We ran HSE06 on Ba₂AsVO₆ in P4/mmm and found that its calculated bandgap is 0.00 eV. We ran PBE on NbCrN2 in Pmm2 (+2.4% uniaxial strain along [001], other dimensions held) and found that its average DOS within approximately ±0.2 eV of the Fermi level is 0.506 states/eV per atom, its avg. Fermi velocity v_F is 2.433 10⁵ m/s, its strain-induced change in total energy is 10.28 meV atom⁻¹ and its uniaxial stress (tension positive) is 13.67 GPa. We ran CHGNet 0.3.0 (machine-learned potential) on L10 NiFe ([110]–[001] shear strain: +5.4%) and found that its frequency of the lowest Γ-point optical mode (negative values denote imaginary frequencies) is 126.4 cm^-1. When CdZn₃O₄ in Pm is calculated with PBEsol, the calculated direct gap E_g,dir is 0.257 eV. Measurements on CdZn3O4 (alloy, P63mc) find a band gap of 2.46 eV (film, near-band-edge luminescence). We ran PBEsol on MgZnSn2O6 in Cm and found that its electron effective mass m* is 0.24 m_e. We ran r2SCAN on BiSb3Se2Te4 in Imm2 (at 0.5 GPa) and found that its a-axis length is 4.244 Å, its cell length b is 6.365 Å, its lattice parameter c is 22.41 Å, its ρ_calc is 6.818 g/cm^3, its mean nearest-neighbour distance is 3.000 Å and its d_min(Se–first shell) is 2.968 Å. We ran PBEsol on TiZn₂Ge in P4/mmm and found that its V/N is 14.5 Å^3/atom. When CoNiAl₂ in P4/mmm (under 1.5 GPa) is calculated with PBE, the V/N is 11.7 Å^3/atom. When CdZnSe₂ in P3m1 is calculated with r2SCAN, the isotropic shear modulus μ (Hill approximation) is 20.35 GPa, the aggregate Young's modulus Y (VRH) is 54.51 GPa, the second-order elastic constant C11 is 81.92 GPa, the second-order elastic constant C12 is 43.73 GPa and the second-order elastic constant C13 is 37.95 GPa. When SnSi₃C₄ in P4̄3m is calculated with PBEsol, the static dielectric constant ε_0 is 11.7. We ran PET-MAD-S 1.6 (machine-learned potential) on WTi₃Si₄ in Pmm2 (uniaxial strain ε = -4.5% along [001]) and found that its V/N is 14.6 Å^3/atom. When SbP₂ in P2₁/m is calculated with LDA, the formation enthalpy is 0.18 eV per atom. We ran PET-OMat-S (machine-learned potential) on Cs₂AuInCl₆ in Pmn2₁ (under 4 GPa) and found that its V/N is 27.1 Å^3/atom. When LaPd₃N₂I₂ in Cc is calculated with r2SCAN, the average DOS within approximately ±0.4 eV of the Fermi level is 0.332 states/eV per atom. We ran PBE on NbMoN₂ in Pmm2 (in the unit cell of WMoN₂) and found that its mean nearest-neighbour distance is 2.195 Å and its average distance from the Nb site to its 6 nearest neighbors is 2.200 Å. When InBNP in R3m is calculated with PBEsol, the V/N is 13.7 Å^3/atom.